Simulation summary

Crystal; Space group; Case; Theory; Remark; Volume [Å³ per atom]; experiment
SrC2N2Te2; #15; -; PET-OMAD-S (machine-learned potential); -; 23.0; -
orthorhombic perovskite RbNbO3; -; -; AM05; -; 13.5; volume = 13.63 Å³/atom (300 K, diffraction)
Sb2SSeTe; #160; +1.5% biaxial strain in the (0001) plane; PBE+D3(BJ); -; 27.2; -
Ag; -; +1% uniaxial strain along [001]; SCC-DFTB (tight binding); -; 19.3; unstrained Ag (Fm-3m): volume = 17.05 Å³/atom (293 K, diffraction)
NbAs; #109; -; PBE; -; 17.7; volume = 17.39 Å³/atom (diffraction)
WMo3S5Se3; #6; -; GFN1-xTB (tight binding); doubtful: it relaxed to a cell whose proportions differ from the given one's by over 8%; 18.3; -
GaAl4P5; I-4m2; +1% biaxial strain in the (001) plane; GFN1-xTB (tight binding); -; 21.9; -
Hf2Ti3N5; I4/mmm; +1.2% uniaxial strain along [001]; PET-OMat-S (machine-learned potential); -; 10.6; -
RuPtNi2Si4; #6; +1.5% uniaxial strain along [100]; PBE; -; 13.5; -
In2O3; #60; -; SevenNet-0 (machine-learned potential); -; 12.9; In2O3 (R-3c): volume = 12.61 Å³/atom (diffraction)
ZrTiO4; #51; -3% biaxial strain in the (001) plane; AM05; -; 12.6; -
Ba2LaNbO6; #12; -2% biaxial strain in the (001) plane; PBEsol; -; 15.6; unstrained Ba2LaNbO6 (C2/m): volume = 16.10 Å³/atom (diffraction)
InAlSb2; #115; -1.5% biaxial strain in the (001) plane; LDA; -; 30.7; -
β-SiC; -; -; LDA; -; 10.2; volume = 10.35 Å³/atom (diffraction)
GaAl3N4; #6; -; MACE-MPA-0+D3(BJ) (machine-learned potential); -; 10.7; -
AlB3N4; #215; +3% uniaxial strain along [111]; GFN1-xTB (tight binding); -; 7.4; -
FeMnNi; #42; +2% uniaxial strain along [100]; MEAM (force field); -; 11.8; -
2H-GaP; -; -; PET-MAD-S 1.6 (machine-learned potential); -; 20.2; GaP (F-43m): volume = 20.24 Å³/atom (diffraction)
BaVSe3; #194; spins alternating (0001) planes; PBEsol; -; 23.7; BaVSe3 (P63/mmc): volume = 24.87 Å³/atom (diffraction)
Mn3GaN; Pm-3m; no spin; LDA; -; 10.0; Mn3GaN (Pm-3m): volume = 11.85 Å³/atom (diffraction)
PbZrO3; Amm2; -; PBE; -; 14.9; volume = 14.36 Å³/atom (diffraction)
HfTa2C3; #164; -2.4% biaxial strain in the (0001) plane; PBE; -; 11.3; -
Mn2NiS2Se; #156; -1% biaxial strain in the (11-20) plane; PET-OMat-S (machine-learned potential); -; 15.3; -
WZ InAs; -; -; PBEsol; -; 28.2; InAs (F-43m): volume = 27.79 Å³/atom (diffraction)
RuPdCo2Ge4; #6; -; PET-OMat-S (machine-learned potential); -; 14.6; -
Ti6C5N; #12; -; PET-OMat-S (machine-learned potential); -; 10.1; -
Ba2HfO4; #139; -; LDA; -; 16.1; -
Ti7IrSi8; #6; +0.5% biaxial strain in the (001) plane; MACE-MPA-0 (machine-learned potential); -; 14.6; -
WMoS2Se2; #187; +1% uniaxial strain along [1-100]; GFN1-xTB (tight binding); doubtful: it relaxed to a cell whose proportions differ from the given one's by over 8%; 18.3; -
PbMg2SSe2; P-3m1; -; PET-OMat-S (machine-learned potential); -; 22.7; -
cubic CsCdCl3; Pm-3m; -; BLYP; -; 32.5; volume = 28.12 Å³/atom (diffraction)
KRbAl2Ge2O8; #143; -; PBEsol; -; 15.9; -